When LuVO4 (I41/amd) is measured, the band gap is 3.76 eV (optical absorption). HSE12s gives scheelite-type LuVO4 (I41/a) a calculated min. direct gap of 4.750 eV.
HSE06 predicts that Be$_{2}$Li$_{3}$NaS$_{4}$ (Cm) (P = 2 GPa) has a calculated min. direct gap of 5.147 eV.
LAK predicts that CGe$_{3}$PbSi$_{3}$ (Pmm2) (remark: doubtful: the gap is so narrow that the bands may be crossed or inverted) has a calculated min. direct gap of 0.350 eV.
LDA predicts that In3Ga3AlP7 (R3m) has a calculated min. direct gap of 0.768 eV.
r2SCAN+SOC gives Cs2GeP2 (Ibam) (-3.6% biaxial strain in the (100) plane, other dimensions held) a calculated min. direct gap of 1.887 eV.
HSE06 predicts that Rb2NaLiTe2 (P-4m2) has a calculated min. direct gap of 3.062 eV.
r2SCAN gives Be$_{3}$S$_{2}$Se$_{4}$Zn$_{3}$ (Cm) a calculated min. direct gap of 2.966 eV.
Hartree-Fock predicts that In$_{3}$Sc$_{2}$Te$_{6}$Y (C2/m) has a calculated min. direct gap of 4.909 eV.